Computed values

1. Mg2HgS3 [P3m1]: MACE-MPA-0 (machine-learned potential) bulk modulus 54 GPa
2. rock-salt YTe [Fm-3m]: DFT-PBE bulk modulus 62 GPa [experiment: bulk modulus = 67 GPa (powder, high-pressure energy-dispersive XRD)]
3. GaPO4 [I-4]: PET-MAD-S 1.6 (machine-learned potential) bulk modulus 26 GPa
4. NbP [I4_1md]: DFT-PBE bulk modulus 189 GPa [experiment: bulk modulus = 207 GPa (synchrotron XRD in a diamond anvil cell)]
5. MgHgO2 [P3m1]: SevenNet-l3i5 (machine-learned potential) bulk modulus 94 GPa
6. Cd3Se2Te [P-3m1]: DFT-PBEsol bulk modulus 66 GPa
7. In3GaSb4 [P-43m]: DFT-PBEsol bulk modulus 45 GPa
8. LuTaO4 [P2_1/c]: SevenNet-0 (machine-learned potential) bulk modulus 77 GPa
9. MgCd2Cu2HgO6 [Cm]: SevenNet-l3i5 (machine-learned potential) bulk modulus 94 GPa
10. cubic perovskite CaTiO3: PW91 bulk modulus 177 GPa [experiment: CaTiO3 (orthorhombic perovskite, Pnma): bulk modulus = 170.9 GPa (single crystal, single-crystal XRD equation of state)]
11. K2Na2PBr [P4mm]: DFT (LDA) bulk modulus 21 GPa
12. CsCl-type TlI: DFT (r2SCAN) bulk modulus 20 GPa [experiment: TlI (Cmcm): bulk modulus = 17.1 GPa]
13. YSi2TaO8 [I-4]: MACE-MPA-0 (machine-learned potential) bulk modulus 202 GPa
14. fcc Zr: MEAM (force field) bulk modulus 96 GPa [experiment: Zr (P63/mmc): bulk modulus = 89.8 GPa]
15. CdSe [Fm-3m]: DFT (r2SCAN) bulk modulus 70 GPa [experiment: bulk modulus = 74 GPa (6-coordinate, high-pressure phase)]
16. cubic SrMoO3 [Pm-3m]: PET-OMat-S (machine-learned potential) bulk modulus 152 GPa
17. rock-salt VC [Fm-3m], at 3 GPa: PET-OMAD-S (machine-learned potential) bulk modulus 304 GPa
18. BaCaV2O6 [P4/mmm]: SevenNet-0 (machine-learned potential) bulk modulus 146 GPa
19. ZrSiO4 [F-43m]: WC bulk modulus 106 GPa [experiment: ZrSiO4 (zircon, I41/amd): bulk modulus = 227.9 GPa (single crystal, 298 K, adiabatic, nonmetamict)]
20. rock-salt SnSe [Fm-3m]: AM05 bulk modulus 54 GPa [experiment: SnSe (GeS-type orthorhombic (Phase I), Pnma): bulk modulus = 39.8 GPa (powder, 300 K, EOS fit to synchrotron XRD P-V data)]
21. IrPtPd2Si4 [Pm]: PET-OMat-S (machine-learned potential) bulk modulus 166 GPa
22. Zn2SSe [R3m]: PET-OMAD-S (machine-learned potential) bulk modulus 69 GPa
23. rock-salt SnS [Fm-3m]: AM05 bulk modulus 60 GPa [experiment: SnS (Pnma): bulk modulus = 36.6 GPa (synchrotron powder XRD under pressure)]
24. PdMg [R-3m]: PET-MAD-S 1.6 (machine-learned potential) bulk modulus 86 GPa
25. Mg2AsH [P4/mmm]: PW91 bulk modulus 60 GPa
26. Cr3SiO8 [Pmmm]: PET-OMat-S (machine-learned potential) bulk modulus 215 GPa
27. NiCu [Pm-3m]: DFT-PBEsol (remark: doubtful) bulk modulus 193 GPa
28. diamond (C): rev-vdW-DF2 bulk modulus 435 GPa [experiment: bulk modulus = 435 GPa (diamond)]
29. W4CoNi [R-3m]: EAM (force field) (remark: doubtful: it relaxed to a cell whose proportions differ from the given one's by over 8%) bulk modulus 203 GPa
30. Co4HfTaSi4 [Cmmm]: PET-OMat-S (machine-learned potential) bulk modulus 194 GPa
31. cubic TiO2 [Fm-3m]: LDA+U bulk modulus 280 GPa [experiment: TiO2 (rutile, P42/mnm): bulk modulus = 215.5 GPa (adiabatic, ultrasonic)]
32. Sc8AlInN10 [R-3m]: PET-OMAD-S (machine-learned potential) bulk modulus 193 GPa